DFT results

When tetragonal HgRbCsGeSe₄ (space group I4̄) is calculated with HLE17, the hole effective mass mh* harmonically averaged over directions is 1.487 m₀. When tetragonal CoZr₅ (space group P4/mmm) ([100], [001] shear strain component = +3%) is calculated with r2SCAN, the D(E) averaged from about 0.2 eV below to about 0.2 eV above EF is 1.064 states/eV per atom, the E_strained − E_unstrained is 2.735 meV per atom and the shearing stress is 1.396 GPa. We ran PBEsol on orthorhombic Al₃PtRhRu (space group Amm2) (-3% (001) biaxial strain) and found that its frequency of the lowest Γ-point optical mode (negative values denote imaginary frequencies) is 114.2 cm^-1. We ran PBEsol on MoP (space group P-6m2) (+2% biaxial strain in the (11-20) plane, other dimensions held) (remark: without LO-TO splitting) and found that its top zone-centre optical mode is 388 cm^-1. In the lab, unstrained MoP (P-6m2) shows a highest zone-centre phonon of 409 cm⁻¹ (single crystal, Raman at room temperature).